Calculated properties

TaAs2 in C2/m, +2.25% shear strain between [010] and [001] | mBJ | optical reflectance for 589 nm light 48.02 % | index of refraction at 589 nm 4.790 | optical extinction coefficient at a wavelength of 589 nm 1.826 | index of refraction at 193 nm 1.740 | optical extinction coefficient at a wavelength of 193 nm 2.788
orthorhombic CoPdZrSi2 in F222, F222 order | PBEsol | heat of formation -0.84 eV per atom
dhcp Co, spins ferromagnetic | LDA | density of states N(E) averaged over approximately E_F ± 0.4 eV 1.145 states/eV per atom | spin polarization near the Fermi level -39.28 % | largest local spin magnetic moment μ_spin 1.602 μB [experiment: Co (phase not stated): ordered moment = 1.71 μB (for Co, net of 3d and 4s parts, neutron diffraction)]
Fe2InSi in P4/mmm | r2SCAN (remark: doubtful: it relaxed to a cell whose proportions differ from the given one's by over 8%) | heat of formation 0.12 eV per atom
monoclinic CdMnSe2 in Cm, +1.6% biaxial strain in the (001) plane, other dimensions held | r2SCAN | magnetization M 0.00 μ_B/atom
hexagonal BiSF in P63mc | HSE06+D3(BJ) | average electron effective mass 0.53 m_0
triclinic C24H56BiI9N4 in P-1, -1.5% uniaxial strain along [010] | HSE06 | calculated smallest direct gap 2.921 eV | hole conductivity effective mass (directional harmonic mean) 3.057 m_0 | strain energy per atom 0.145 meV/atom [experiment: unstrained C24H56BiI9N4 (P-1): optical gap = 1.58 eV (absorption onset)]
KGdTe2 in R-3m, +1.5% uniaxial strain along [1-100] | optB86b-vdW+U | largest local spin magnetic moment μ_spin 6.880 μB
Ti5Mo4Ru in P4/mmm | r²SCAN+rVV10 | heat of formation -0.18 eV per atom
monoclinic MoWPt4 in C2/m, -0.8% biaxial strain in the (100) plane | EAM (force field) | average volume per atom 15.6 A^3/atom
Nb6AlPb in Pm-3 | mBEEF | average volume per atom 17.9 A^3/atom
monoclinic Rh3Ni7 in C2/m, +2% biaxial strain in the (100) plane | r2SCAN | magnetization M 0.88 μ_B/atom
monoclinic NbMo2S3Te2Se in Cm | r²SCAN+rVV10+SOC (remark: doubtful: it includes the strain energy of another functional's geometry) | heat of formation -0.81 eV per atom
tetragonal In4AsSb3 in I-42m | HSE06 | heat of formation -0.25 eV per atom
orthorhombic Ta3W2Mo3 in Imm2, +1% biaxial strain in the (010) plane, other dimensions held | r2SCAN | density of states N(E) averaged over approximately E_F ± 0.2 eV 0.536 states/eV per atom | strain energy per atom 5.656 meV/atom | average in-plane stress (tensile positive) 5.555 GPa
tetragonal NpAsTe in P4/nmm | SevenNet-l3i5 (machine-learned potential) | average volume per atom 25.1 A^3/atom
palmierite-type Ba3Nb2O8 in R-3m, +1% biaxial strain in the (0001) plane, other dimensions held | mTASK | calculated VBM–CBM gap 6.32 eV
cubic Rh3Au in Pm-3m | r2SCAN | heat of formation 0.20 eV per atom
tetragonal SrMgPF in P4/nmm | rev-vdW-DF2 (remark: doubtful) | hole conductivity effective mass (directional harmonic mean) 0.611 m_0
MgPt2Ni in P4/mmm, spins alternating (100) planes | PBEsol (remark: doubtful) | magnetization M 0.19 μ_B/atom
cubic Os3Si in Fm-3m | PET-OMat-S (machine-learned potential) | average volume per atom 14.2 A^3/atom
triclinic C14H14N4O6 in P-1, -1.5% uniaxial strain along [100] | HISS | calculated VBM–CBM gap 4.16 eV
orthorhombic Ag5Au2SnSb in Imm2 | OFR2 | density of states N(E) averaged over approximately E_F ± 0.2 eV 0.294 states/eV per atom
tetragonal CaLaSe2 in P4/mmm | HSEsol+SOC | calculated VBM–CBM gap 0.00 eV